MoSCl in #216; HSE06+D3; atomic volume 18.1 Å^3/atom
chalcopyrite TlAgSe2 in #122; DFT (r2SCAN); atomic volume 29.3 Å^3/atom; vs experiment: TlAgSe2 (P-31m): volume = 28.01 Å³/atom (diffraction)
TlSn2SbO8 in #44; r2SCAN+rVV10; atomic volume 12.5 Å^3/atom
Ag3Cu2F7 in Cmmm; DFT (r2SCAN); atomic volume 12.7 Å^3/atom
Eu2PO3N in #12; r2SCAN+rVV10; atomic volume 13.2 Å^3/atom
TeF4 in I41/amd; r2SCAN+rVV10; atomic volume 13.1 Å^3/atom; vs experiment: TeF4 (P212121): volume = 16.07 Å³/atom (diffraction)
LaNiCu3Zn in P-6m2; DFT (r2SCAN); atomic volume 15.6 Å^3/atom
NaGaSe2S2 in P1; r2SCAN+rVV10; atomic volume 24.0 Å^3/atom